Calculated properties

Q: What does hybrid DFT (HSE06) give for Zn3Cd3S5Se (P1)?
A: The calculated band gap is 2.53 eV.

Q: What does rev-vdW-DF2 give for trigonal ZrSe2O6 (P-3m1) (+3% biaxial strain parallel to (0001))?
A: The effective mass of electrons is 0.80 mₑ.

In experiments on IrGe (orthorhombic MnP-type, Pnma), the Debye temperature is 158 K (ceramic, calorimetric, low-temperature specific heat fit below 6 K).
Task: estimate the DFT (r2SCAN) result for IrGe (F-43m).
Answer: polycrystalline longitudinal sound velocity 3.832 km/s, transverse sound velocity vt of the polycrystalline aggregate 1.155 km/s and Debye temperature (elastic) 143.0 K

Q: What does DFT-PBEsol give for rhombohedral Li2HCl (R-3m) (+1% biaxial strain parallel to (0001))?
A: The a is 3.367 Å, the c lattice constant is 15.92 Å, the density is 1.604 g/cm3, the mean nearest-neighbour distance is 2.309 Å, the min. Li–1NN distance is 2.261 Å and the maximum distance from Li to its first-shell neighbors is 2.455 Å.